compound & space group & case & functional & remark & result & experimental value \\
\hline
HfZrVS6 & R3 & - & HSE06+D3(BJ) & - & largest single-site spin moment (m_max) 1.497 μB & - \\
Cd4MnS4Se & I-4 & spins ferromagnetic & HSE06 hybrid DFT & - & net spin moment 0.50 μ_B/atom & - \\
PbHgSSe & P3m1 & - & HSE06 hybrid DFT & - & CBM effective mass 0.19 m₀ & - \\
Pb3Ge7 & I-4m2 & - & OFR2 & doubtful: it includes the strain energy of another functional's geometry & E_f 0.17 eV per atom & - \\
C20H17ClN2O4 & P1 & at 2 GPa & MGGAC & doubtful & hole effective mass m_h* harmonically averaged over directions 3.092 m₀ & - \\
CrFeSi2 & Fm-3m & - & GGA-PBEsol & - & mean density of states in a window of roughly ±0.2 eV centred on E_F 1.155 states/eV per atom; average Fermi velocity 2.391 10⁵ m/s; degree of spin polarisation around E_F -53.48 %; elastic stiffness c11 270.0 GPa; elastic stiffness c12 183.9 GPa; elastic stiffness c44 60.31 GPa & - \\
α-Ga2O3 & R-3c & - & r2SCAN meta-GGA & - & onset of the high-absorption region (α ≥ 10/μm) 4.824 eV; reflectance R at λ = 589 nm 11.01 %; index of refraction n for 589 nm light 1.993; 589 nm extinction coefficient 0.000; index of refraction n for 193 nm light 2.256; 193 nm extinction coefficient 0.302 & Ga2O3 (R-3c): refractive index = 2.01 (film, 269 nm, at 633 nm, spectroscopic ellipsometry) \\
CH7P7O4 & Pc & +2% biaxial strain in the (100) plane, other dimensions held & r2SCAN+D3(BJ) & - & elastic strain energy 1.122 meV per atom; mean in-plane stress σ_∥ (positive = tensile) 0.579 GPa & - \\
InSbSiTe4 & - & sheet & HSE06@PBE & doubtful & electron affinity (EA) 4.19 eV & - \\
anatase-type ZrO2 & I41/amd & - & HSE06+BSE & - & binding energy of the lowest Q = 0 exciton 0.517 eV; first bright exciton energy E_X 5.301 eV; refractive index n at 589 nm with electron-hole interaction 2.149 & ZrO2 (phase not stated): refractive index = 2.19 (average index) \\
SiSe2 & P-3m1 & -3% uniaxial strain along [11-20], other dimensions held & HSE06+D3 & - & calculated VBM–CBM gap 0.81 eV & unstrained SiSe2 (phase not stated): band gap = 2.4 eV \\
Ge5S6 & C2/m & - & GGA-PBEsol & - & E_f -0.27 eV per atom & - \\